{"formula": "trigonal CaCdSe2", "sg": "#156", "xc": "r²SCAN+rVV10", "magnetization M [μB/atom]": 0.00}
{"formula": "monoclinic Ga3Ni2", "sg": "#8", "xc": "DFT (r2SCAN)", "calculated E_g [eV]": 0.00}
{"formula": "tetragonal NaS4Y", "sg": "#125", "xc": "rev-vdW-DF2", "formation enthalpy [eV per atom]": -1.29}
{"formula": "tetragonal La5Si4", "sg": "#92", "xc": "DFT (PBEsol)", "rigidity modulus [GPa]": 27, "Young's modulus [GPa]": 71}
{"formula": "orthorhombic O2Ti", "sg": "#47", "xc": "DFT (r2SCAN)", "bulk modulus K [GPa]": 175, "observed": "O2Ti (rutile, P42/mnm): bulk modulus = 222 GPa (K' fixed at 4, high-pressure X-ray diffraction)"}
{"formula": "tetragonal Ag2Cd8LaTl (210) surface", "sg": "#141", "case": "slab: large", "xc": "learned potential, on a structure that it relaxed and DFT didn't", "H adsorption energy from a machine-learned potential (geometry optimized with that potential, not DFT) [eV]": -0.04}
{"formula": "Sr4RhSn2O10", "sg": "P21/c", "xc": "DFT (r2SCAN)", "volume per atom [A^3/atom]": 13.6}
{"formula": "CuGaI4", "sg": "I-4", "xc": "DFT (r2SCAN)", "volume per atom [A^3/atom]": 37.8, "observed": "volume = 35.91 Å³/atom (diffraction)"}
{"formula": "triclinic AuCa2Cu6O24Pt7", "sg": "#2", "xc": "Slack's formula on r²SCAN+U's elastic constants", "κ_lat at 300 K from Slack's equation [W/(m·K)]": 2.4}
{"formula": "hexagonal BePd3Pt3Te2", "sg": "#189", "xc": "DFT (r2SCAN)", "magnetization M [μB/atom]": 0.00}
{"formula": "BeTi(AsO4)2", "sg": "I-4", "xc": "hybrid DFT (HSE06)", "volume per atom [A^3/atom]": 16.3}
{"formula": "Th2Au2In", "sg": "P4/mbm", "xc": "DFT (r2SCAN)", "ρ_calc [g cm⁻³]": 12.58, "energy relative to the most stable decomposition products [meV/atom]": -18, "E_coh [eV per atom]": 4.95, "density of states at the Fermi energy [per eV per atom]": 0.70}